Computed values

[r²SCAN] orthorhombic B4Cr2InMo [Pmmm, orthorhombic]: volume per atom = 10 Å³ per atom
[rigid-ion Morse (force field)] θ-Al2O3 [C2/m]: volume per atom = 9 Å³ per atom [lab value: volume = 9.37 Å³/atom (diffraction)]
[PET-OMat-S+D3(BJ) (machine-learned potential)] orthorhombic AlMg2N4Sb [Pmn2_1, orthorhombic]: volume per atom = 13 Å³ per atom
[GGA-PBEsol] Y4SeTe5 [C2/m], +1.2% biaxial strain in the (010) plane: volume per atom = 33 Å³ per atom
[r2SCAN+rVV10] Mn2NiO8 [P-3], spins parallel: volume per atom = 13 Å³ per atom
[DFT-LDA] Tl2SnH5F [I4mm] (remark: doubtful): reciprocal of the direction-averaged inverse hole effective mass = 0.791 mₑ
[MACE-MPA-0 (machine-learned potential)] tetragonal Al4InRu5 [P4/mmm, tetragonal]: bulk elastic modulus = 181 GPa
[HSE] CoCu2Al4 [C2/m], +3% biaxial strain in the (001) plane: volume per atom = 14 Å³ per atom